First-principles data

| Compound | Space group | Case | Method | Remark | Result | observed |
|---|---|---|---|---|---|---|
| Sn2PbFe3 | P6/mmm | - | DFT (r2SCAN) | not the ground state | computed band gap 0.0 eV | - |
| TlYSe2 | P6_3/mmc | -1% (0001) biaxial strain | hybrid DFT (HSE06) | - | computed band gap 1.8 eV | - |
| BiNiLa | F-43m | - | PET-OMat-S (machine-learned potential) | - | shear modulus (Hill average) 37.10 GPa; Young's modulus (Hill average) 93.90 GPa; elastic constant C11 151.2 GPa; elastic constant C12 24.44 GPa; elastic constant C44 25.52 GPa; Poisson's ratio (Hill average) 0.265 | - |
| Cu2CdPbS2Se2 | C2 | - | DFT (r2SCAN) | - | computed band gap 0.0 eV | - |
| Ga3Ru | P4_2/mnm | - | B3LYP | - | volume 18 Å³/atom | volume 17.56 Å³/atom (diffraction) |
| BiTa2K3O9 | P-3m1 | - | DFT (r2SCAN) | - | volume 13 Å³/atom | - |
| Ir5Co | P4/mmm | - | MACE-MPA-0 (machine-learned potential) | - | lowest optical phonon at the zone centre (negative if imaginary) 79.22 cm⁻¹ | - |
| beta-Ga2O3 | C2/m | -1.5% (001) biaxial strain | DFT (PBEsol) | - | lowest optical phonon at the zone centre (negative if imaginary) 105.4 cm⁻¹; mean lattice thermal conductivity at 300 K 18.35 W/(m K); mean lattice thermal conductivity at 300 K with a single isotope of each element 18.55 W/(m K) | unstrained Ga2O3 (β, C2/m): thermal conductivity 21 W/(m K) |
| Zr2LaBaO6 | P4/mmm | - | DFT (r2SCAN) | - | volume 15 Å³/atom | - |
| Ni4PdCo | P3m1 | +2.4% [11-20] uniaxial strain | PET-OMat-S (machine-learned potential) | - | volume 12 Å³/atom | - |
| SrBa2Te3 | P-3m1 | - | PET-OMat-S (machine-learned potential) | - | volume 42 Å³/atom | - |
| KMgBi | P4/nmm | at 4 GPa | GW (G0W0@r²SCAN) | - | computed smallest direct gap 1.833 eV | KMgBi (P4/nmm) at ambient pressure: band gap 0.02 eV (single crystal, 5.2 K, scanning tunnelling spectroscopy) |
| Rb2SeCl4IBr | I4mm | - | DFT (PBEsol) | without LO-TO splitting | highest zone-center phonon frequency 264 cm-1 | - |
| Sc3MgO | Pmmm | - | DFT (r2SCAN) | - | density of states within about 0.2 eV of the Fermi level 0.664 states/eV per atom; Drude plasma energy (mean over directions) 3.144 eV; resistivity times mean free path, ρλ (mean over directions) 17.51 10⁻¹⁶ Ω m² | - |
| NiRh2MgC | P4/mmm | -1.6% (110) biaxial strain | WC | - | volume 12 Å³/atom | - |
| Al2Pd | Fm-3m | +2.25% shear, axes [110] and [001] | DFT (r2SCAN) | - | lowest optical phonon at the zone centre (negative if imaginary) 237.5 cm⁻¹ | - |
| MgO | P3m1 | - | DFT (r2SCAN) | - | lattice constant a 3.256 Å; lattice constant c 15.49 Å; density 2.824 g/cm³; mean distance to the nearest neighbour 1.973 Å | MgO (halite structure, Fm-3m): density 3.581 g/cm³ (calculated from X-ray cell) |
| Li7Ni | Fm-3m | lattice fixed to that of NiAg7 | DFT-LDA | - | net magnetic moment 0.0 μB/atom | - |
| AlIn5Sb6 | R3 | - | PBE0 | - | volume 34 Å³/atom | - |
| Al2TeS2 | Cc | - | vdW-DF-cx | doubtful: it includes the strain energy of another functional's geometry | energy of mixing from Al2Te3 and Al2S3 in the Cc structure 41.42 meV/atom | - |
| InGa2P3 | P3m1 | +0.8% biaxial strain in the (0001) plane | DFT (r2SCAN) | - | strain normal to the (0001) plane -0.383 % | - |
| CsISO2 | Cm | - | DFT (r2SCAN) | - | mean electronic relative permittivity 3.225; long-wavelength refractive index (mean over directions) 1.796 | - |
| PbSnLi2Se3 | Cm | - | DFT (PBEsol) | - | bulk modulus 25 GPa | - |
| InCs2Cl5 | I4mm | - | r²SCAN+D4 | - | static dielectric constant 6 | - |
| Au2AsPO8 | C2 | - | DFT (r2SCAN) | - | mean electron effective mass 3.02 m_e | - |
| ZrTi2Se6 | R-3 | +4.5% biaxial strain in the (0001) plane, other dimensions held | r²SCAN+rVV10 | - | computed band gap 0.2 eV | - |
| ZnVF6 | R-3m | - | DFT (r2SCAN) | - | net magnetic moment 0.1 μB/atom | - |
| ScWO4 | Cmmm | on the lattice of DyWO4 | hybrid DFT (HSE06) | doubtful: the cells may be in different spin or electronic states, so their differences needn't come from the stated change | density of states within about 0.2 eV of the Fermi level 0.467 states/eV per atom | - |
| Heusler SnFe2Ti | - | - | DFT (PBEsol) | without LO-TO splitting | highest zone-center phonon frequency 272 cm-1 | - |
| W2C3 | P63/mmc | - | HSE06+D3(BJ) | without LO-TO splitting | highest zone-center phonon frequency 786 cm-1 | - |
| Mg2STe | P3m1 | -1% uniaxial strain along [0001] | PET-OMat-S (machine-learned potential) | without LO-TO splitting | highest zone-center phonon frequency 363 cm-1 | - |
| ZnNbSc2 | P4/mmm | -2.4% (100) biaxial strain | DFT (r2SCAN) | - | lowest optical phonon at the zone centre (negative if imaginary) 129.2 cm⁻¹ | - |